DFT results

## Fe₃Ni₆Zn in P2₁/m
r²SCAN results
volume: 11.1 Å³/atom

## F₆SnZr in P2/c
HSE results
calculated band gap: 5.03 eV

## SSb₃Zr₅ in P6₃/mcm
GGA-PBEsol results
volume: 20.3 Å³/atom

## C15 HfW₂, (210) surface plane
r²SCAN results
surface energy: 3.42 J/m2

## CaLa₈O₂₄Sc₇ in P1̄, (021) surface plane
GGA-PBEsol results
surface energy: 1.06 J/m2

## InS₂Y₄ in Cmcm
r²SCAN results
density: 5.04 g/cm³
energy above competing phases: 5 meV/atom
cohesive energy: 5.07 eV/atom
states at Fermi level: 0.62 per eV per atom

## Y2MgTe in Cmcm
HSE results
calculated band gap: 0.00 eV

## Bi₂Ca₄O in I4/mmm
HSE results
calculated least direct gap: 1.76 eV
calculated band gap with spin-orbit coupling: 0.88 eV

## CrIn₂₄O₇₂Si₂₃ in C2
HSE results
calculated band gap: 2.49 eV

## Au₈GaK₄ in C2/m, (111̄) surface plane
r²SCAN results
surface energy: 0.50 J/m2

## Ag₈Ga₇LuS₃₂Zn₁₆ in I4̄2m
r2SCANh results
energy of formation: -0.88 eV/atom

## BeCdP₄Si₂ in I4̄, face: (1 1 0)
a search for surface states (r2SCAN+rVV10) results
calculated part of the gap that surface states fill: 0.75 eV
calculated reach of filled surface states into the gap: 0.08 eV
calculated reach of empty surface states into the gap: 0.67 eV

## La2Rh2Cd in P4/mbm
r²SCAN results
bulk modulus: 81 GPa

## RbBiSiS4 in P21/c
r²SCAN results
volume: 27.3 Å³/atom
experiment: volume 26.63 Å³/atom (153 K, diffraction)

## AgPd₅Te₈ in F4̄3m, (111) surface plane, another cut
r²SCAN results
surface energy: 0.42 J/m2

## Lu(ClO₄)₃·3H₂O in P1̄
r2SCAN+rVV10 results
depth of the self-trapped hole's level: 3.00 eV
hole self-trapping energy: 1.217 eV

## ZrTiIr in Pnma, (100) surface
r²SCAN results
work function: 2.98 eV

## Ba₃Fe₂O₆ in I4/mmm
r2SCAN+U (on a learned potential's structures, which DFT didn't relax again where its forces were small, with any size correction from that potential's own relaxations) results
remark: here with no correction for the supercell's size
migration barrier for interstitial H in all three directions: 1.638 eV

## Cd₂CuInS₄ in I4̄, (110) surface plane
r2SCAN+rVV10 results
remark: perhaps lowered by a distortion
surface energy: 0.99 J/m2

## In₄Se₄Sn in Pa3̄
r2SCAN+rVV10 results
shear modulus: 16 GPa
Young's modulus: 40 GPa

## Na2HfSi2O7 in P-1, (1-10) surface
r2SCAN+rVV10 results
semilocal electron affinity: 1.09 eV
semilocal ionisation energy: 6.53 eV

## Al₂Mg₂S₃Te₂ in P3̄m1
r2SCAN+rVV10 results
volume: 24.0 Å³/atom

## Sc4Bi3Te in Cmmm, (201) surface
r2SCAN+rVV10 results
work function: 3.81 eV

## wurtzite-stannite CdGeLi₂S₄
r2SCAN+rVV10 results
energy of formation: -1.00 eV/atom